Simulation summary

B3AlP4 (Amm2) by r²SCAN → volume 13.9 Å³/atom
As2ErPd (P4/nmm, tetragonal) by PET-OMat-S (machine-learned potential) (remark: not the ground state) → volume 19.4 Å³/atom
NbGaF3 (Pm-3m) by GGA-PBEsol → volume 14.8 Å³/atom
AlTa (Pm-3m, cubic) by DFT-LDA → volume 15.9 Å³/atom
AuSb2Te4 (P3m1, trigonal) by r2SCAN+rVV10 → volume 31.3 Å³/atom
α-quartz O2Si (P3121, trigonal) by GGA-PBEsol → volume 12.9 Å³/atom; vs lab value: volume 12.55 Å³/atom (diffraction)
Ti2Mo8AlNi (P-1) by PET-OMat-S (machine-learned potential) → volume 15.4 Å³/atom
Br3H2ISc2 (P3m1, trigonal) by DFT-LDA → volume 18.7 Å³/atom
Ge2STe (R3m, rhombohedral), (0001) biaxial strain, ε = +1.5% by MACE-MPA-0 (machine-learned potential) → volume 24.6 Å³/atom
CoMn3 (P4/nmm, tetragonal) by SevenNet-0 (machine-learned potential) → volume 10.8 Å³/atom
Rb2UBr6 (Fm-3m), +1.5% biaxial strain in the (001) plane by PET-OMat-S (machine-learned potential) → volume 40.0 Å³/atom
As2La2O2TiZn (P-4m2, tetragonal), -1.5% axial strain in the [100] direction by HSE → volume 19.0 Å³/atom